First-principles data

Zr4Rh4SbAs3 [P-43m] (-1.5% uniaxial strain along [001]) was studied in r²SCAN, where its calculated smallest direct gap equals 1.377 eV. face-centered cubic krypton was studied in HSE06+D3, where its calculated smallest direct gap equals 8.646 eV. Experimentally, it has a band gap of 11.7 eV (solid, 20 K, optical absorption). Within LAK, stannite CZGS [I-42m] (shear strain of +4.5% between the [001] and [100] directions) is found to have a calculated smallest direct gap of 0.865 eV. Experimentally, unstrained Cu2ZnGeS4 (stannite, I-42m) has a band gap of 2.25 eV (300 K, direct). strontium orthosilicate [I4/mmm] was studied in HSE06, where its calculated smallest direct gap equals 6.242 eV. brookite TiO2 [Pbca] (+2.25% shear strain between [010] and [001]) was studied in B3LYP, where its calculated smallest direct gap equals 4.155 eV. When unstrained TiO2 (brookite, Pbca) is measured, the band gap is 3.2 eV. Within HSE06, Ga2TeSe4 [I4/m] is found to have a calculated smallest direct gap of 2.543 eV and a hole mass (harmonic mean over directions) of 1.123 m_e. Within GW (G0W0@r2SCAN), Sr2HgAsSb [Cmc21] (+0.5% biaxial strain parallel to (001)) is found to have a calculated smallest direct gap of 0.422 eV. C6H14N4O4S2 [P-1] (P = 0.5 GPa) was studied in GW (G0W0@HSE06), where its calculated smallest direct gap equals 6.014 eV. stannite-type Cu2HgSnS4 (-3% biaxial strain parallel to (001)) was studied in HSE06, where its calculated smallest direct gap equals 0.824 eV. Measurements on unstrained Cu2HgSnS4 (I-42m) find a band gap of 0.9 eV (powder, diffuse reflectance). Within DD-r2SCANH, YTaN2O [P3221] is found to have a calculated smallest direct gap of 2.949 eV. In experiments on YTaN2O (alloy, Pnma), the band gap is 2.1 eV (diffuse reflectance). Cs2PdHgBr6 [I4/mmm] (under uniaxial strain of -2% in the [100] direction) was studied in DD-PBE0, where its calculated smallest direct gap equals 2.483 eV. Within r²SCAN, Y3Sc3Al2N8 [R3m] is found to have a calculated smallest direct gap of 1.249 eV. Within HSE06+D3, C8H8O2Te2 [P-1] (-0.5% biaxial strain parallel to (001)) is found to have a calculated smallest direct gap of 1.243 eV. Within PBEsol, lithium tantalate [R-3c] (shear strain of +2.25% between the [0001] and [1-100] directions) is found to have a calculated smallest direct gap of 3.299 eV. In experiments on unstrained LiTaO3 (R3c), the smallest direct gap is 4.9 eV (298 K). Within r²SCAN, GeSi6C7 [Imm2] is found to have a calculated smallest direct gap of 1.642 eV. Within LDA, ordered Mg0.2Cd0.8Se [I-4] is found to have a calculated smallest direct gap of 0.956 eV. Within r²SCAN, MgLi2SiS4 [I-42m] is found to have a calculated smallest direct gap of 3.822 eV. ScPb2TaO6 [P4/mmm] was studied in r²SCAN, where its calculated smallest direct gap equals 2.450 eV. Within M08-HX, SbGa3S4Te2 [Cm] is found to have a calculated smallest direct gap of 3.640 eV. InGaS3 [P61] (+1% biaxial strain parallel to (0001)) was studied in r²SCAN, where its calculated smallest direct gap equals 2.645 eV. Experiment gives unstrained InGaS3 (P61) a band gap of 2.73 eV (imaging spectroscopic ellipsometry). Within PBEsol, Ca3La3As2PS3 [Cm] is found to have a calculated smallest direct gap of 0.886 eV. Within N12, Pb4SnSTe2Se2 [C2/m] is found to have a calculated smallest direct gap of 0.366 eV. Within HSE06, In4BAs3Sb2 [Cm] is found to have a calculated smallest direct gap of 0.212 eV. silver dicyanamide [Pnma] (P = 8 GPa) was studied in r²SCAN, where its calculated smallest direct gap equals 3.428 eV. Within HSE06+D3, Ge3As2Sb [C2/m] (+1.5% biaxial strain parallel to (001)) is found to have a calculated smallest direct gap of 0.707 eV, an energy relative to the unstrained cell of 2.768 meV/atom and a mean in-plane stress, positive in tension of 1.258 GPa. Within HSE06@PBE, ordered GeS0.5Te0.5 [R3m] (+0.75% biaxial strain parallel to (0001)) is found to have a calculated smallest direct gap of 0.479 eV. C8H18N2Se4 [C2/m] (cell parameters taken from C8H18N2S4) was studied in LDA, where its calculated smallest direct gap equals 1.479 eV. Within HSE06, ordered In0.6Al0.4Sb0.6As0.4 [Cm] (P = 2 GPa) is found to have a calculated smallest direct gap of 1.008 eV. Within PBE0@PBE, ordered Hf0.5Zr0.5O2 [P21/c] is found to have a calculated smallest direct gap of 6.399 eV. Within rVV10, C10H9N3 [P-1] (P = 1.5 GPa) is found to have a calculated smallest direct gap of 2.463 eV. Pb3Hg2S4Se [I-4m2] (cell parameters taken from Cd3Hg2S4Se) was studied in HSE06, where its calculated smallest direct gap equals 1.183 eV. barium dititanate [Pnma] (+1.5% biaxial strain parallel to (100)) was studied in mBEEF, where its calculated smallest direct gap equals 3.469 eV.